DFT results

- HfZr2O6 (P-3m1): PBEsol heat of formation -3.51 eV atom⁻¹
- Pt2CoNiSi4 (Pm): MACE-MPA-0 (machine-learned potential) wavenumber of the lowest-lying optical phonon at the Brillouin zone centre (negative if imaginary) 87.74 cm-1
- calcium bromide (P4_2/mnm), on the lattice of CaCl2: GW (G0W0 from LDA) computed VBM–CBM gap 6.94 eV
- zinc oxide: GW (G0W0 from PBE) computed VBM–CBM gap 2.04 eV [observed: band gap 3.4 eV]
- Li2AgBi (Pm-3m): PBE (remark: doubtful: it includes the strain energy of another functional's geometry) energy per atom referenced to the Fm-3m atomic arrangement 60.30 meV/atom
- tin disulfide, two-dimensional (2D) nanosheet, +1.5% biaxial strain in its plane: HSE06@PBE E_vac − E_VBM 7.48 eV
- hexagonal diamond (carbon): r2SCAN computed VBM–CBM gap 3.58 eV [observed: C (diamond, Fd-3m): band gap 5.47 eV (300 K)]
- AgCu2Sn (F-43m): PBEsol cell volume per atom 15.5 A^3/atom
- Th3Al2 (P4/mbm), +3% biaxial strain in the (001) plane: r²SCAN+SOC cell volume per atom 28.2 A^3/atom
- ordered Sn0.5Ge0.5O2 (Pnc2), -3% biaxial strain in the (001) plane: rigid-ion Morse (force field) cell volume per atom 10.3 A^3/atom
- RbAu3PI (P3m1), +4.5% shear strain between [11-20] and [0001]: PBEsol (remark: doubtful: the gap is so narrow that the bands may be crossed or inverted) computed VBM–CBM gap 0.06 eV
- Re2Zn (I4/mmm): SCAN average DOS within approximately ±0.2 eV of the Fermi level 0.355 states/eV per atom, average electron speed at the Fermi level 5.300 10⁵ m/s
- rock-salt YP (Fm-3m): PBE (remark: without LO-TO splitting) top zone-centre optical mode 239 cm-1
- trichromium silicide (Fm-3m), +3% biaxial strain in the (110) plane, other dimensions held: PBE (remark: doubtful) net magnetization 0.50 μB/atom
- ordered Ga0.5Al0.5P (P-4m2), -1.5% uniaxial strain along [100]: WC total energy per atom referenced to zero strain 1.830 meV/atom, σ_uniaxial (tensile > 0) -1.983 GPa
- HfTi3Si2Ge2 (Pm), -1% uniaxial strain along [100]: PET-OMAD-S (machine-learned potential) cell volume per atom 15.6 A^3/atom